DFT results

DFT-PBE run on ordered Zr0.5Ti0.5O2 (Pmc2_1) finished: average volume per atom = 19 Å3/atom
DFT-PBE run on β-Ga2O3 (C2/m) finished: average volume per atom = 11 Å3/atom [experiment: volume = 10.44 Å³/atom (273 K, diffraction)]